Compound	Space group	Functional	Result	experimental value
CaMg3Zn3	P21/m, monoclinic	DFT-r2SCAN	intraband plasma frequency 4.69 eV; Fermi-surface rms average of vF 6.76 ×10⁵ m/s; ρ0λ product 16.0 ×10⁻¹⁶ Ω m²; minimum plasma frequency 3.89 eV; maximum plasma frequency 5.51 eV; resistivity–mean free path product along the best axis 12.4 ×10⁻¹⁶ Ω m²	-
C30H30O6S2	C2, monoclinic	r2SCAN+rVV10	electron occupation of the 3p subshell per sulfur atom 2.8; band center ε_3p − E_VBM of occupied S states -4.94 eV	-
CrI2Br	C2/m, monoclinic	r2SCAN+U+rVV10	hole mass along an axis tilted 4° from [101] 0.70 mₑ; hole effective mass along the b axis 0.93 mₑ; hole mass along an axis tilted 5° from [10−1] 6.5 mₑ	-
CuFeCm2O6	P21/c, monoclinic	r2SCAN+U shifted to the HSE06 gap	long-wavelength limit of the optical refractive index n∞ 2.87; ion-clamped dielectric constant 8.21; 589 nm refractive index 3.49; long-wavelength refractive-index anisotropy 0.057; 589 nm birefringence 0.578; direct absorption edge (α = 1 μm⁻¹) 1.84 eV	-
HfZrAuN	Cmcm, orthorhombic	DFT-r2SCAN	small-sphere absorption in water over the 400–700 nm range 17 μm²/μm³; small-sphere absorption in water over the 700–1350 nm range 4.5 μm²/μm³	-
CaScAu2	P4/mmm	DFT-r2SCAN	intraband plasma frequency 5.96 eV; Fermi-surface rms average of vF 6.73 ×10⁵ m/s; ρ0λ product 9.97 ×10⁻¹⁶ Ω m²; minimum plasma frequency 5.72 eV; maximum plasma frequency 6.42 eV; resistivity–mean free path product along the best axis 8.75 ×10⁻¹⁶ Ω m²	-
Sc4RhPd5	C2/m, monoclinic	DFT-r2SCAN	average partial charge on scandium by Bader partitioning 1.60 e; average partial charge on rhodium by Bader partitioning -1.17 e; average partial charge on palladium by Bader partitioning -1.04 e	-
V2Cl3F	C2/m, monoclinic	r2SCAN+U+rVV10	electric field gradient Vzz at F -5.54 ×10²¹ V/m²; (Vxx − Vyy)/Vzz at the F site 0.34	-
antifluorite rubidium oxide	-	GW (G0W0@r2SCAN)	computed bandgap 3.1 eV	-
calcium selenogallate	Cccm, orthorhombic	r2SCAN+rVV10	atomic volume 25 Å^3/atom	CaGa2Se4 (Fddd): volume = 25.00 Å³/atom (diffraction)
InVF2	R-3m, rhombohedral	r2SCAN+U+rVV10	ε2 at 3 eV excluding the intraband (Drude) term 2.2; ε2 at 5 eV excluding the intraband (Drude) term 0.74	-
WPd2Au	R-3m	DFT-r2SCAN	density of states at the Fermi level 0.90 per eV per atom	-
Ba2AuTeSe5	Cmc21, orthorhombic	r2SCAN+rVV10	electron occupation of the 5p subshell per tellurium atom 3.2; electron occupation of the 4p subshell per selenium atom 4.8; Se 4p-band center vs. EF (occupied states) -2.37 eV	-
Pd3Cu2Al	Cmmm	DFT-r2SCAN	Pd–Al nearest-neighbor distance 2.54 Å; Pd–Cu nearest-neighbor distance 2.58 Å	-
Sr4CaSi3	I4/mcm, tetragonal	DFT-r2SCAN	avg. Bader vol. (Sr) 23.4 Å3; avg. Bader vol. (Ca) 16.8 Å3; avg. Bader vol. (Si) 46.9 Å3	-
NbTeO5	P1, triclinic	DFT-r2SCAN	elastic stiffness C44 112 GPa; elastic stiffness C55 68.4 GPa; elastic stiffness C66 77.0 GPa; elastic stiffness C14 -14.2 GPa; elastic stiffness C15 -19.0 GPa; elastic stiffness C16 16.5 GPa	-
BiAlO3	P21/c	DFT-r2SCAN	elastic stiffness C11 190 GPa; elastic stiffness C12 50.0 GPa; elastic stiffness C13 44.5 GPa; elastic stiffness C22 189 GPa; elastic stiffness C23 18.5 GPa; elastic stiffness C33 52.4 GPa	-
Sc8GeAs3Se4	R-3m, rhombohedral	DFT-r2SCAN	shear modulus μ 58.5 GPa; Young's modulus E 143 GPa; Poisson's coefficient ν 0.22; crystallographic density Dx 4.90 g/cm^3; bulk modulus 86.4 GPa; Ranganathan–Ostoja-Starzewski anisotropy index 0.37	-
CsSr2PaO5	Immm, orthorhombic	DFT-r2SCAN	ΔE(VB1–VB2) 0.00 eV	-
VIr3In2	P4/mmm, tetragonal	DFT-r2SCAN	avg. spin mag. moment per V (own + induced) 0.95 μ_B	-
LaThTaN4	I4mm, tetragonal	DFT-r2SCAN	ΔE(VB1–VB2) 0.41 eV	-
Y3Mg2Pd3	P63/mcm, hexagonal	DFT-r2SCAN	intraband plasma frequency 2.70 eV; Fermi-surface rms average of vF 2.93 ×10⁵ m/s; ρ0λ product 22.2 ×10⁻¹⁶ Ω m²; minimum plasma frequency 2.70 eV; maximum plasma frequency 2.71 eV; resistivity–mean free path product along the best axis 19.9 ×10⁻¹⁶ Ω m²	-
Mo3PtN	Pm-3m, cubic	DFT-r2SCAN	electron occupation of the 4d subshell per molybdenum atom 5.0; Mo 4d-band center vs. EF (occupied states) -2.91 eV; electron occupation of the 5d subshell per platinum atom 8.8; Pt 5d-band center vs. EF (occupied states) -3.85 eV; electron occupation of the 2p subshell per nitrogen atom 4.0; N 2p-band center vs. EF (occupied states) -6.90 eV	-
C32H30S2	P-1, triclinic	r2SCAN+rVV10	formation enthalpy 0.0 eV atom⁻¹	-
FePO4	C2221	r2SCAN+U	atomic volume 15 Å^3/atom	FePO4 (P3121): volume = 13.94 Å³/atom (diffraction)
YPtF7	P21/c, monoclinic	DFT-r2SCAN	formation enthalpy -2.8 eV atom⁻¹	-
RbPuVCl6	P-31c, trigonal	DFT-HSE06	computed Eg^dir 2.82 eV	-
TmNi4In	F-43m	DFT-r2SCAN	intraband plasma frequency 3.50 eV; Fermi-surface rms average of vF 2.98 ×10⁵ m/s; ρ0λ product 12.5 ×10⁻¹⁶ Ω m²	-
K2LiNpSe4	P2/m, monoclinic	DFT-HSE06	computed Eg^dir 1.03 eV	-
PtAu4	I4/m	DFT-r2SCAN	NN Au–Au separation 2.87 Å; Pt–Au nearest-neighbor distance 2.88 Å	-
Zr2GeSi	P21/m	DFT-HSE06	computed bandgap 0.0 eV	-
NH4(HBr)Br	Imm2, orthorhombic	r2SCAN+rVV10 shifted to the HSE06 gap	long-wavelength limit of the optical refractive index n∞ 1.66; ion-clamped dielectric constant 2.76; 589 nm refractive index 1.69; long-wavelength refractive-index anisotropy 0.238; 589 nm birefringence 0.262; constringence 34	-